DFT results

MgInPuCl6 (space group P-31c) by r²SCAN+rVV10 => E_f -2.02 eV atom⁻¹
Ca2PI (space group R-3m, #166) by r²SCAN+rVV10 => modulus of elasticity in shear 25.1 GPa, E-modulus 61.8 GPa, Poisson ratio 0.23, mass density 3.38 g/cc, K 37.9 GPa, universal anisotropy 0.20
Nb3C2As (space group P6_3/mmc, #194) by r2SCAN => ε2 at 3 eV excluding the intraband (Drude) term 12, ε2 at 5 eV excluding the intraband (Drude) term 9.4
Cs2Cu(SeO4)2 (space group P-1, #2) by r2SCAN => electron effective mass 49.00 m₀
Y3RhAg2In3 (space group P-62m, #189) by r2SCAN => reflectance (λ = 450 nm) 45 %, reflectance (λ = 550 nm) 50 %, reflectance (λ = 633 nm) 55 %, reflectance (λ = 650 nm) 54 %
InSeS (space group P21/c) by HSE06 => theoretical minimum vertical gap between the valence and conduction bands 2.41 eV, bandgap calculated with spin–orbit coupling (SOC) 2.09 eV
Ge2TeI2 (space group R-3m, #166) by r²SCAN+rVV10 => in-plane (ab) hole effective mass 0.28 m₀, c-axis hole mass mh,c 1.1 m₀
Y6BiSe3S2 (space group C2/m, #12) by r2SCAN => E_f -1.90 eV atom⁻¹
K4SI2 (space group I4/mmm, #139) by r²SCAN+rVV10 => theoretical lowest direct energy gap with spin–orbit effects 1.86 eV
Sm2NiSnO6 (space group P2_1/c, #14) by r²SCAN+U => volume 12.3 A^3/atom
Pt8GaAl2 (space group Immm, #71) by r2SCAN => N(EF) with SOC 0.43 per eV per atom
Au5Sn7 (space group C2/m, #12) by r2SCAN => 5d orbital population per Au atom (occupied states) 9.6, normalized first moment of the occupied Au 5d projected density of states about EF -5.14 eV, 5s orbital population per Sn atom (occupied states) 1.7, normalized first moment of the occupied Sn 5s projected density of states about EF -6.93 eV, 5p orbital population per Sn atom (occupied states) 2.5, normalized first moment of the occupied Sn 5p projected density of states about EF -3.35 eV
Nd2US5 (space group Pnma, #62) by r2SCAN => effective DOS Nv (T = 300 K) 9.6e+19 cm^-3, valence-band separation Ev1 − Ev2 within the VBM spin channel 0.00 eV, magnitude of the VBM offset between spin channels 1.09 eV
Cd3MnS4 (space group P-43m) by r²SCAN+rVV10 => energy above the ground-state hull 13 meV/atom, cohesive energy (E_coh) 3.32 eV atom⁻¹, mass density 4.48 g/cc
RbGaS2 (space group C2/c, #15) by r²SCAN+rVV10 => volume 25.9 A^3/atom [experiment: volume 26.01 Å³/atom (293 K, diffraction)]
Sr2Ag3Ga4Al (space group P-4m2) by r2SCAN => ε2 at 0.5 eV excluding the intraband (Drude) term 91, ε2 at 0.75 eV excluding the intraband (Drude) term 48, ε2 at 1 eV excluding the intraband (Drude) term 31, ε2 at 1.25 eV excluding the intraband (Drude) term 20, ε2 at 1.5 eV excluding the intraband (Drude) term 16, ε2 at 2 eV excluding the intraband (Drude) term 14